Calculated properties

When Sc15In16VS48 (space group P1) is calculated with HSE06+D3, the volume is 22.2 Å³ per atom. We ran r2SCAN+rVV10 on Nb2Co3Ge (space group P6_3/mmc) and found that its volume is 13.5 Å³ per atom. When LaSbS3 (space group P2_1/c) is calculated with DFT-r2SCAN, the volume is 27.2 Å³ per atom. When Mg16Co15Ge16As (space group I-42m) is calculated with DFT-r2SCAN, the volume is 15.5 Å³ per atom. We ran DFT-r2SCAN on Ba2Rh3 (space group P-3m1) and found that its volume is 32.4 Å³ per atom. We ran DFT-r2SCAN on Ti5Re4Zn (space group R-3m) and found that its volume is 15.0 Å³ per atom. We ran r2SCAN+rVV10 on C6N16 (space group P6_3/m) and found that its volume is 12.0 Å³ per atom. Experimentally, it has a volume of 12.27 Å³/atom (190 K, diffraction). When Rb2HfSe3 (space group Cmcm) is calculated with r2SCAN+rVV10, the volume is 33.5 Å³ per atom. When YRhSb (space group Pnma) (NSP calculation) is calculated with DFT-r2SCAN, the volume is 21.2 Å³ per atom. When hexagonal Ge2Sb2Te5 (space group P-3m1) is calculated with HSE06+D3, the volume is 29.3 Å³ per atom. When Mn6ZnGaN2 (space group Fm-3m) is calculated with DFT-r2SCAN, the volume is 12.2 Å³ per atom. When Hf8Zr7TaO32 (space group P1) is calculated with DFT-r2SCAN, the volume is 11.2 Å³ per atom. When Y7InV8O32 (space group I-4) is calculated with DFT-r2SCAN, the volume is 11.7 Å³ per atom. We ran DFT-r2SCAN on CuGa2Te4 (space group I-42m) and found that its volume is 29.4 Å³ per atom. We ran r2SCAN+rVV10 on 1T-TiSe2 and found that its volume is 22.1 Å³ per atom. Experiment gives it a volume of 21.80 Å³/atom (diffraction). We ran DFT-r2SCAN on Ga2ZrO5 (space group Cmcm) and found that its volume is 12.1 Å³ per atom.